{"formula": "PbSb2O6-type CaSb2O6", "sg": "P-31m, No. 162", "xc": "RPBE", "electron effective mass m* [m_e]": 0.40}
{"formula": "Sn2WS6", "sg": "P-3m1, No. 164", "xc": "rVV10", "ΔHf [eV/atom]": -0.46}
{"formula": "GeZr3O8", "sg": "R-3m, No. 166", "xc": "SevenNet-0 (machine-learned potential)", "modulus of rigidity (Hill average) [GPa]": 79.81, "VRH Young's modulus [GPa]": 212.5, "c11 [GPa]": 311.7, "c12 [GPa]": 150.3, "c13 [GPa]": 172.4, "c33 [GPa]": 279.6}
{"formula": "Zn3CdMg2O6", "sg": "Pmmm, No. 47", "case": "+0.8% biaxial strain parallel to (001)", "xc": "DFT-r2SCAN", "longest O–X distance (X = first-shell neighbor) [angstrom]": 2.303, "strain perpendicular to the (001) plane [%]": -0.570}
{"formula": "full-Heusler NbFe2Al", "sg": "Fm-3m", "case": "+0.75% biaxial strain in the (001) plane", "xc": "DFT-PBEsol", "strain energy per atom [meV/atom]": 1.759, "mean in-plane stress σ∥ (positive = tensile) [GPa]": 3.360}
{"formula": "PbGe3", "sg": "P3m1, No. 156", "xc": "DFT (LDA)", "compression modulus [GPa]": 57}
{"formula": "Cs2SrV4O12", "sg": "P4/mmm", "xc": "MACE-MPA-0 (machine-learned potential)", "mean atomic volume [Å3/atom]": 19.7, "measured": "volume 18.40 Å³/atom (diffraction)"}
{"formula": "Cd5SnS2Se4", "sg": "P3m1", "xc": "DFT-PBE", "remark": "doubtful: it includes the strain energy of another functional's geometry", "ΔHf [eV/atom]": -0.54}
{"formula": "Al9CrCa", "sg": "P63/mmc, No. 194", "xc": "DFT-PBE", "mean atomic volume [Å3/atom]": 18.4}
{"formula": "MgSn5O6", "sg": "P4mm", "case": "+0.75% biaxial strain in the (001) plane", "xc": "r2SCAN+rVV10", "hole eff. mass (directional harmonic avg.) [m_e]": 1.266}
{"formula": "RbCuMnN2", "sg": "P-4m2", "case": "at 6 GPa", "xc": "DFT-PBEsol", "magnetic moment [Bohr magnetons per atom]": 0.57}
{"formula": "Au2AgN", "sg": "P4/mmm, No. 123", "case": "+1% biaxial strain parallel to (001)", "xc": "SCAN", "remark": "without LO-TO splitting", "top zone-centre optical mode [cm⁻¹]": 445}